HSE12s run on tetragonal PdNiGe (space group P4/nmm, No. 129), -0.75% biaxial strain in the (110) plane finished: DOS within ~0.2 eV of EF = 0.128 states/eV per atom, total energy per atom referenced to zero strain = 1.613 meV per atom, ⟨σ∥⟩ (tension positive) = -2.683 GPa
PET-MAD-S 1.6 (machine-learned potential) run on rhombohedral GaAlO2 (space group R-3m, No. 166), -1.2% uniaxial strain along [1-100] finished: volume per atom = 10.2 Å³/atom
MS-PBEl run on V4CN (space group C2/m) (remark: doubtful: it includes the strain energy of another functional's geometry) finished: E_f = -0.70 eV atom⁻¹
DFT (r2SCAN) run on Fr2KInH2F4 (space group I4/mmm) (remark: without LO-TO splitting) finished: ω_max(Γ) = 1673 cm^-1
TM run on hexagonal niobium subnitride (Nb2N) (space group P63/mmc, No. 194), on the lattice of Mo2N finished: computed VBM–CBM gap = 0.00 eV [expt.: unstrained Nb2N (hexagonal, P63/mmc): band gap 0 eV (a metal, no gap)]
DFT (r2SCAN) run on orthorhombic WRuIrCo (space group Pmmm, No. 47) finished: DOS within ~0.2 eV of EF = 0.441 states/eV per atom, average electron speed at the Fermi level = 5.218 10⁵ m/s, direction-averaged Drude plasma frequency = 5.276 eV, (ρλ)_avg over directions = 11.32 10⁻¹⁶ Ω m²
DFT-LDA run on tetragonal BaMnGe (space group P4/nmm, No. 129), -2% biaxial strain in the (100) plane finished: DOS within ~0.2 eV of EF = 1.201 states/eV per atom, spin polarization P close to the Fermi level = -38.80 %, maximum local spin moment = 3.089 Bohr magnetons [expt.: unstrained BaMnGe (P4/nmm): ordered moment 3.7 μB (for Mn, by neutron diffraction)]
MACE-MPA-0 (machine-learned potential) run on trigonal SrZrSeO6 (space group P312, No. 149) finished: volume per atom = 14.6 Å³/atom